DFT results

formula & symmetry & case & functional & remark & result & observed \\
\hline
MgZnO$_{2}$ & P3m1, trigonal & - & GGA-PBE & - & computed lowest direct band-gap energy E$_{dir}$ 1.717 eV & MgZnO2 (alloy, P63mc): band gap 4.5 eV (film) \\
Hf$_{3}$ZrO$_{8}$ & P$\bar{1}$, triclinic & - & GGA-PBE & - & ΔE$_{f}$ -3.40 eV/atom & - \\
MgBi2 & P6/mmm & - & GGA-PBE & doubtful & density of states N(E) averaged over approximately E$_{F}$ ± 0.2 eV 0.621 states/eV per atom; ⟨v$_{F}$⟩ 8.493 10⁵ m/s & - \\
In2GaSb3 & Imm2 & - & PET-OMat-S (machine-learned potential) & - & mean atomic volume 34.3 Å³ per atom & - \\
SrAgSH & P4/nmm & on the lattice of SrAgSF & r²SCAN & - & average nearest-neighbour interatomic distance 2.592 Å; mean bond length between the H site and its 4 nearest neighbours 2.486 Å & - \\
MnFePt$_{3}$Ni$_{3}$ & P$\bar{4}$m2, tetragonal & - & r²SCAN & - & magnetic moment 1.31 μ_B/atom & - \\
InTaO4 & Cmmm & +2% biaxial strain in the (100) plane & GGA-PBE & without LO-TO splitting & ω$_{max}$(Γ) 756 1/cm & unstrained InTaO4 (P2/c): highest zone-centre phonon 829 cm⁻¹ (powder, Raman scattering) \\
Li$_{2}$CoMn$_{3}$O$_{8}$ & R$\bar{3}$m, rhombohedral & +1% uniaxial strain along [11-20] & GGA-PBE & - & largest atomic spin magnetic moment 2.255 μ_B; strain-induced change in total energy 0.590 meV per atom; stress along the uniaxial loading direction (positive for tension) 1.919 GPa & - \\
LiAg$_{3}$ & I4/mmm, tetragonal & - & DFT-LDA & - & ρ$_{calc}$ 8.947 g/cm^3; average nearest-neighbour interatomic distance 2.779 Å; unit cell dimension a 3.930 Å; lattice constant c 7.946 Å; mean bond length between the Li site and its 12 nearest neighbours 2.789 Å & - \\
Pb$_{3}$STe$_{2}$ & I4/mmm, tetragonal & -2.4% uniaxial strain along [001] & PET-MAD-S 1.6 (machine-learned potential) & - & strain-induced change in total energy 6.959 meV per atom; stress along the uniaxial loading direction (positive for tension) -2.990 GPa & - \\
Ba$_{2}$ZrTiO$_{6}$ & P4/mmm, tetragonal & +3% uniaxial strain along [001] & DFT-LDA & doubtful & electron band mass 0.66 mₑ & - \\
Na2HCl & R-3m & - & DFT-LDA & - & ΔE$_{f}$ -1.20 eV/atom & - \\
GaIn4P4As & R3m & - & GGA-PBEsol & - & mean atomic volume 24.9 Å³ per atom & - \\
hexagonal CdTe & P6$_{3}$mc, hexagonal & +0.5% uniaxial strain along [1-100] & bond-order (force field) & - & mean atomic volume 34.2 Å³ per atom & unstrained CdTe (F-43m): volume 34.01 Å³/atom (diffraction) \\
wurtzite InSb & P6$_{3}$mc, hexagonal & - & MACE-MPA-0 (machine-learned potential) & - & Hill-averaged shear modulus G$_{H}$ 17.86 GPa; polycrystalline Young's modulus (Hill) 46.58 GPa; elastic stiffness constant C$_{11}$ 63.93 GPa; elastic stiffness constant C$_{12}$ 32.97 GPa; elastic stiffness constant C$_{13}$ 21.78 GPa; elastic stiffness constant C$_{33}$ 75.07 GPa & InSb (zincblende, F-43m): shear modulus 24.2 GPa (isotropic polycrystal average), Young's modulus 61.9 GPa (isotropic polycrystal average) \\
ZnCd$_{2}$F$_{2}$Br$_{4}$ & Pmmm, orthorhombic & - & PBEsol+U & - & energy difference ΔE with respect to the I4/mmm ordered configuration -16.40 meV per atom & - \\
LaLuAl$_{2}$O$_{6}$ & P4/mmm, tetragonal & at 10 GPa & GGA-PBEsol & - & computed lowest direct band-gap energy E$_{dir}$ 3.638 eV & - \\
CaCdSbI & Pmm2, orthorhombic & at 1 GPa & GLLB-SC & - & computed lowest direct band-gap energy E$_{dir}$ 2.473 eV & - \\
Pt$_{7}$Si$_{4}$ & Imm2, orthorhombic & +0.5% biaxial strain in the (100) plane & GGA-PBEsol & - & mean atomic volume 14.5 Å³ per atom & - \\
CsPbFBr$_{2}$ & P4/mmm, tetragonal & -2.25% uniaxial strain along [110], other dimensions held & rev-vdW-DF2 & - & electron band mass 0.24 mₑ & - \\
LaTiO$_{3}$ & P3m1, trigonal & on the lattice of LaLuO3 & GGA-PBEsol & - & density of states N(E) averaged over approximately E$_{F}$ ± 0.2 eV 0.632 states/eV per atom; spin polarization around the Fermi energy 90.88 %; largest atomic spin magnetic moment 0.847 μ_B & unstrained LaTiO3 (orthorhombic, Pnma): ordered moment 0.46 μB (for Ti) \\
TaNbCo$_{4}$ & F$\bar{4}$3m, cubic & -2.4% uniaxial strain along [001] & GGA-PBE & - & density of states N(E) averaged over approximately E$_{F}$ ± 0.2 eV 1.518 states/eV per atom; spin polarization around the Fermi energy -11.87 %; largest atomic spin magnetic moment 0.251 μ_B; strain-induced change in total energy 6.433 meV per atom; stress along the uniaxial loading direction (positive for tension) -6.618 GPa & - \\
MgZnSc$_{4}$O$_{8}$ & F$\bar{4}$3m, cubic & - & r²SCAN & - & mean atomic volume 12.0 Å³ per atom & - \\
TmAgGe & P-62m & -4.5% biaxial strain in the (0001) plane & DFT-LDA & - & magnetic moment 0.48 μ_B/atom & - \\
Sc$_{6}$Os$_{7}$Ni$_{16}$ & Fm$\bar{3}$m, cubic & - & GGA-PBE & - & ΔE$_{f}$ -0.21 eV/atom & - \\
LuOs$_{2}$Si$_{2}$ & I4/mmm, tetragonal & +3% biaxial strain in the (100) plane, other dimensions held & r²SCAN & - & density of states N(E) averaged over approximately E$_{F}$ ± 0.2 eV 0.560 states/eV per atom; strain-induced change in total energy 35.63 meV per atom; half-trace of the in-plane stress tensor (compression negative) 10.91 GPa & - \\
FeSi & P2$_{1}$3, cubic & on the lattice of RuSi & LAK & - & density of states N(E) averaged over approximately E$_{F}$ ± 0.2 eV 0.463 states/eV per atom; spin polarization around the Fermi energy -41.12 %; largest atomic spin magnetic moment 2.430 μ_B & - \\
Ge$_{3}$Si$_{3}$N$_{8}$ & P$\bar{6}$, hexagonal & at 10 GPa & GGA-PBE & - & computed lowest direct band-gap energy E$_{dir}$ 3.370 eV & - \\
ReSeO6 & P6/mmm & at 3 GPa & DFT-LDA & - & computed E$_{g}$ 0.00 eV & - \\
γ-Sn$_{3}$N$_{4}$ & - & at 9 GPa & DFT-LDA & - & computed lowest direct band-gap energy E$_{dir}$ 1.446 eV & Sn3N4 (γ, spinel, Fd-3m) at ambient pressure: band gap 1.55 eV \\
MgSnC$_{2}$N$_{4}$ & C2/m, monoclinic & - & HSE06@PBE & - & computed E$_{g}$ 1.05 eV & - \\
YScN$_{2}$ & P4/mmm, tetragonal & - & PET-OMat-S (machine-learned potential) & - & elastic stiffness constant C$_{44}$ 135.5 GPa & - \\